Compound	Symmetry	Case	Method	Calculated minimum direct energy gap [eV]	expt.
(100)-oriented tetragonal Ba2 S4 Zr1 surface	I4/mmm	4.9 Å slab	HSE06@PBE	2.933	-
BiSbTe3	R3m	sheet, 2 layers	PBE0@PBE	1.172	-
cubic Br1 Na1 O3	P2$_{1}$3	-	HSE06@PBE	6.295	-
(110)-oriented 3C-SiC surface	F-43m	slab thickness 15.5 Å, H-passivated	PBE	1.696	bulk SiC (3C, F-43m): smallest direct gap 6.0 eV (298 K)
(010)-oriented orthorhombic Ge1 Si2 surface	Imm2	slab thickness 11.7 Å, H-passivated	PBEsol	0.850	-
(11-20)-oriented trigonal As2 Ga2 In1 Sb1 surface	P3m1	6.4 Å slab	HSE06	1.222	-
AlN	-	(001) film, about 8 Å thick, with In for the outermost Al	PW91	1.706	-
(11-20)-oriented trigonal N2 Sr1 Zn2 surface	P-3m1	3.6 Å slab	HSE06@PBE	1.387	bulk N2 Sr1 Zn2 (P-3m1): band gap 1.6 eV (powder)
BeZn2S2Se	P3m1	(11-20) surface, 5.6 Å film	r2SCAN	2.806	-
CsGaS2-mC16	C2/c	(001) surface, 11.0 Å film	HSE06@PBE	3.823	-
hexagonal S2 W1	P6$_{3}$/mmc	-	LDA	1.832	smallest direct gap 2.0 eV (300 K, A exciton transition energy, exciton binding not added)
(11-20)-oriented 4H-ZnS surface	-	7.7 Å slab	HSE06@PBE	3.691	bulk ZnS (4H, P63mc): band gap 3.85 eV
(010)-oriented monoclinic Al1 In2 P3 surface	Cc	10.5 Å slab	HSE06@PBE	2.179	-
In2 O3	-	slab cut parallel to the (0001) plane, around 10 angstroms thick, outermost indium swapped out for scandium	PBEsol	2.025	-
hexagonal B1 N1	P-6m2	two-dimensional (2D) nanosheet, 4-layer-thick film	LDA	4.278	B1 N1 (hexagonal (layered), P63/mmc): smallest direct gap 6.42 eV (film, 300 K, photocurrent excitation spectroscopy)
(010)-oriented monoclinic ZrO$_{2}$ surface	-	7.8 Å slab	PBE	2.020	bulk ZrO2 (monoclinic, P21/c): smallest direct gap 5.3 eV (electron energy loss spectroscopy)
(110)-oriented ZB GaAs surface	-	22.0 Å slab	PBE	0.802	bulk GaAs (F-43m): band gap 1.4 eV (300 K)
monoclinic In6 S3 Se2 Te1	Cm	-	PBE+D3(BJ)	0.401	-
(010)-oriented monoclinic Li1 Sb1 Se2 surface	P2$_{1}$/m	11.5 Å slab	revPBE+D3(BJ)	0.457	-
InGaAlN3	Cm	(010) surface, 14.7 Å film	HSE06@PBE	2.370	-
trigonal Pt1 S2	P-3m1	two-dimensional (2D) nanosheet, 1-layer-thick film	HSEsol	2.829	-
rhombohedral Bi2 Te3	R-3m	two-dimensional (2D) nanosheet, 2-layer-thick film	PBE0@PBE	1.363	bulk Bi2 Te3 (R-3m): smallest direct gap 0.18 eV
ZrHfO4	P21/m	-	MS2	4.827	-
monoclinic Mg5 Se2 Te3	C2/m	-	PBE0@PBE	2.253	-